C3H2N6O2 (P212121): theory against experiment

Volume: calculated: r²SCAN+rVV10 10.76 Å³/atom | measured: 11.27 Å³/atom (100 K, diffraction)